Computed values

r2SCAN+U gives the sodium vanadium fluoride NaV<sub>2</sub>F<sub>6</sub> [No. 163] a density of 3.68 g/cm³ and an energy above competing phases of 19 meV/atom.
HSE predicts that I-AuBr [No. 141] has a calculated band gap of 2.62 eV.
r²SCAN predicts that VRuIrZn intermetallic [No. 129] has a shear modulus of 123 GPa and a Young's modulus of 318 GPa.
r²SCAN gives VOs intermetallic [No. 221] (nonmagnetic calculation) a density of 14.80 g/cm³, a cohesive energy of 6.70 eV/atom and a states at Fermi level of 1.325 per eV per atom.
r²SCAN predicts that the aluminum chromium telluride Al<sub>2</sub>CrTe<sub>4</sub> [No. 87] has a magnetic moment of 0.57 μB per atom.
HSEsol predicts that the cesium mercury palladium iodide Cs<sub>2</sub>HgPdI<sub>6</sub> [No. 139] has a formation energy of -0.92 eV per atom.
r²SCAN gives the rubidium sodium nickel oxide RbNa<sub>2</sub>NiO<sub>2</sub> [No. 139] a share of O p in the valence edge of 30 %.
r²SCAN gives NiPdF4 [P21/c] a density of 5.91 g/cm³, an energy above competing phases of 25 meV/atom and a cohesive energy of 3.85 eV/atom.
GGA-PBE predicts that HgPSe<sub>3</sub> [No. 15] has a volume of 29.4 Å³ per atom. As measured, it has a volume of 25.06 Å³/atom (diffraction).
r²SCAN gives the gadolinium iron boride GdFeB<sub>4</sub> [No. 65] a magnetic moment of 0.91 μB per atom.
r²SCAN predicts that the sodium vanadium oxide Na<sub>3</sub>VO<sub>4</sub> [No. 161] has a density of 2.75 g/cm³, an energy above competing phases of 27 meV/atom and a cohesive energy of 4.72 eV/atom. Experiment gives Na3VO4 (cubic) a density of 2.722 g/cm³.
r²SCAN gives the iron chromium sulfide Fe<sub>3</sub>Cr<sub>5</sub>S<sub>12</sub> [No. 2] a volume of 18.2 Å³ per atom.
r²SCAN predicts that UAuSb2 [P4/nmm] has a formation energy of -0.49 eV per atom.
GGA-PBE gives HoIr2 [Fd-3m] a volume of 18.0 Å³ per atom. As measured, it has a volume of 17.51 Å³/atom (diffraction).
rev-vdW-DF2 predicts that defect chalcopyrite MgGa<sub>2</sub>Se<sub>4</sub> has a formation energy of -0.78 eV per atom.
r²SCAN predicts that SrFe2O4 [Ama2] has a magnetic moment of 0.00 μB per atom.
r²SCAN predicts that the barium manganese nitride BaMnN<sub>3</sub> [No. 57] has a density of 4.95 g/cm³, an energy above competing phases of 228 meV/atom and a cohesive energy of 4.35 eV/atom.
r2SCAN+rVV10 gives Ba3P14 [R32] a calculated least direct gap of 1.36 eV.
r2SCAN+rVV10 gives the thallium calcium oxide Tl<sub>4</sub>CaO<sub>3</sub> [No. 156] a formation energy of -1.33 eV per atom.
r2SCAN+rVV10 gives BiCuOTe [No. 129] a magnetic moment of 0.00 μB per atom.
linear response in PBEsol gives AgMo6S8 [R-3] an electron-phonon coupling λ of 0.78.
r2SCAN+rVV10 predicts that arsenopyrite-type FeSbS has a density of 7.13 g/cm³, an energy above competing phases of 59 meV/atom and a cohesive energy of 3.89 eV/atom. Experiment gives it a density of 6.978 g/cm³ (gudmundite, 298 K, X-ray diffraction).
HSE predicts that the lead holmium fluoride PbHoF<sub>5</sub> [No. 15] has a density of 7.86 g/cm³ and an energy above competing phases of 11 meV/atom.
r2SCAN+rVV10 predicts that the lithium niobium oxide LiNbO<sub>3</sub> [No. 11] has a shear modulus of 56.9 GPa and a Young's modulus of 145 GPa. When LiNbO3 (R3c) is measured, the shear modulus is 68 GPa and the Young's modulus is 170 GPa.
HSE gives the strontium hafnium oxide Sr<sub>4</sub>Hf<sub>3</sub>O<sub>10</sub> [No. 139] a calculated band gap of 5.29 eV.
GGA-PBE gives TiNbRu<sub>2</sub> intermetallic [No. 166] a density of 9.29 g/cm³, a cohesive energy of 6.91 eV/atom and a states at Fermi level of 1.08 per eV per atom.
r²SCAN gives the potassium gold fluoride KAuF<sub>4</sub> [No. 12] a volume of 17.7 Å³ per atom. In the lab, KAuF4 (I4/mcm) shows a volume of 17.01 Å³/atom (diffraction).
r²SCAN gives Cs2LiIrF6 [Fm-3m] a formation energy of -2.52 eV per atom.
r2SCAN+rVV10 gives CoPtS<sub>2</sub>Br<sub>2</sub> [No. 164] (remark: the magnetic order is undecided) a magnetic moment of 0.50 μB per atom.
r2SCAN+U predicts that the manganese oxide MnO [No. 38] has a largest atomic moment of 4.21 μB. Measurements on MnO (Fm-3m) find an ordered moment of 5 μB (for Mn, neutron diffraction).
r2SCAN+rVV10 gives the thallium tin sulfide Tl<sub>2</sub>SnS<sub>3</sub> [No. 12] (remark: the crystal is unstable) an energy given off on taking up O2 of 4.23 eV per molecule.
r²SCAN gives the sodium carbide Na<sub>2</sub>C<sub>2</sub> [No. 205] an electronic permittivity by r2SCAN of 2.49.